| formula | symmetry | case | theory | remark | result | experiment |
|---|---|---|---|---|---|---|
| Ba4CaTe5(11-20) surface | R-3m | 4.8 Å thick film | PBEsol | - | electron affinity 2.18 eV | - |
| YZr5N6 | C2/m | (010) surface, 14.6 Å film | LDA | - | work function 3.23 eV | - |
| GaAl3N2Sb2 | Cmm2 | Sb-site Se (Se_Sb), 1 out of 8 | r2SCAN | - | density of states within about 0.4 eV of the Fermi level 0.203 states/eV per atom | - |
| GeAs2Te4 | R-3m | Ti substituting for Ge, 1 in 4 | TPSSh | doubtful: the moment doesn't fit the electron count, so bands are partly filled on this k-mesh | calculated widest gap near the Fermi level 0.277 eV; calculated gap between filled and empty levels 0.000 eV; net spin moment of the cell 1.5 μB; largest spin moment on one atom 1.050 μB | - |
| LaIrZn | Imma | - | r2SCAN | - | volume 19.2 Å³/atom | - |
| wurtz-stannite Ag2CdSiS4 | - | Cd-site Ga (Ga_Cd), 1 out of 4 | SCAN+rVV10 | - | calculated widest gap near the Fermi level 0.693 eV; calculated gap between filled and empty levels 0.054 eV | undoped Ag2CdSiS4 (Pmn21): band gap 2.56 eV (powder, diffuse reflectance) |
| Y5CuGa4(110) surface | P4/mmm | 9.8 Å thick film | PET-MAD-S 1.6 (machine-learned potential) | - | surface energy 1.04 J/m2 | - |
| MgCoAs | Pnma | Zn substituting for Mg, 1 in 8 | PBEsol | - | lattice constant a 6.397 Å; lattice constant b 3.955 Å; lattice constant c 6.756 Å; mean distance from the doped site to its 16 nearest neighbours 2.938 Å; change in volume per atom -0.481 % | - |
| MgGaAlSe2Te2 | P1 | Se-site Sb (Sb_Se) (site 1 of 2), 1 out of 10 | r²SCAN+D3(BJ) | - | net spin moment of the cell 1 μB; largest spin moment on one atom 0.343 μB | - |
| Mg8Pt2Bi3 | Cmmm | (110) surface, 15.3 Å film | PBEsol | - | density of states within about 0.2 eV of the Fermi level 0.371 states/eV per atom | - |
| La6Ru2Zn(010) surface | C2/m | 7.8 Å thick film | r2SCAN | - | calculated band gap 0.00 eV | - |
| Ag3AsO4 | R3c | O-site H (H_O) (1-fold site), 1 out of 16 | HSE06 | doubtful: it includes the strain energy of another functional's geometry | substitution energy 2.96 eV | - |
| LaRuCoB2 | I-4m2 | neutral La self-interstitial (La_i), supercell of 25 atoms | v2-sregTM | - | density of states within about 0.4 eV of the Fermi level 0.458 states/eV per atom | - |
| Sn2InSbTe5 | P21 | 2D sheet, 2 ML | r2SCAN | doubtful: differences from other cells or methods may come from unequal k-meshes, smearings or other settings | hole mass (harmonic mean over directions) 0.247 m_e | - |
| CdO(0001) surface | P63/mmc | 9.5 Å thick film | HSE06 | - | calculated smallest direct gap 1.646 eV | bulk CdO (Fm-3m): smallest direct gap 2.3 eV (approximate) |
| Ca2MnPd9 | P4/mmm | neutral H in an interstitial position (H_i), 24 atoms per supercell, pure elements as reference | TM | doubtful: it includes the strain energy of another functional's geometry | defect formation energy -0.57 eV | - |
| MgHg3Zn2S6 | Cm | S-site Se (Se_S) (next to 2 Hg and 2 Zn), 1 out of 18 | HISS | - | calculated widest gap near the Fermi level 2.148 eV; calculated gap between filled and empty levels 2.148 eV | - |
| Pd5AgSn3 | P63/mcm | neutral Sn vacancy defect (Vac_Sn), 36 atoms per supercell, pure elements as reference | r2SCAN | - | defect formation energy 1.57 eV | - |
| NaLiZnSe2(110) surface | C2/m | 3.8 Å thick film | HSE06 | - | calculated smallest direct gap 3.556 eV | - |
| Hg3ZnSe4 | I-42m | - | HSE06 | - | calculated smallest direct gap 0.350 eV | - |
| CaNiGe(100) surface | P4/nmm | 12.4 Å thick film | LDA | - | density of states within about 0.2 eV of the Fermi level 0.716 states/eV per atom | - |
| Pb3Sn2SeTe4(110) surface | I4/mmm | 6.3 Å thick film | PBEsol | - | surface energy 0.18 J/m2 | - |
| Mg2Y3Au3Zn | Amm2 | - | r2SCAN | - | calculated band gap 0.00 eV | - |
| BaMg2Sb2 | C2/c | Sb-site Se (Se_Sb), 1 out of 16 | PBEsol | - | substitution energy -0.56 eV | - |
| FeRh4AuGa2 | P4/mmm | neutral Fe-on-Ga antisite (next to 4 Fe and 8 Rh), 32-atom cell | PBEsol+DMFT | - | largest lasting moment of a d shell in the paramagnet 2.852 μB; largest instantaneous moment of a d shell 3.018 μB | - |
| C14 Laves phase TaCo2 | - | - | HISS | doubtful: the cell isn't fully relaxed | density of states within about 0.4 eV of the Fermi level 0.463 states/eV per atom; spin polarisation near the Fermi level -0.20 %; largest spin moment on one atom 2.141 μB | - |
| Cs2KZrOF5 | I4mm | neutral H interstitial, 30-atom cell, from the pure elements | HSE06 | doubtful: it includes the strain energy of another functional's geometry | defect formation energy 1.95 eV | - |
| Pt3PdNi4 | P4mm | - | PBEsol+DMFT | - | largest lasting moment of a d shell in the paramagnet 0.503 μB; largest instantaneous moment of a d shell 1.069 μB | - |
| Sc4AsTe4 | C2/m | - | r²SCAN+SOC | doubtful: it includes the strain energy of another functional's geometry | energy of formation -1.49 eV/atom | - |
| SrMg2Cu2Sn2 | R-3m | - | PBEsol | without LO-TO splitting | top optical phonon 252 cm-1 | - |
| Ge4C | C2/m | - | r2SCAN | - | transverse speed of sound in a polycrystal 3.639 km/s; elastic Debye temperature 456.0 K | - |
| MgMo3S4 | P-1 | Mg-site Sc (Sc_Mg), 1 out of 4 | LDA | doubtful: the moment doesn't fit the electron count, so bands are partly filled on this k-mesh | net spin moment of the cell 0.779 μB; largest spin moment on one atom 0.298 μB | - |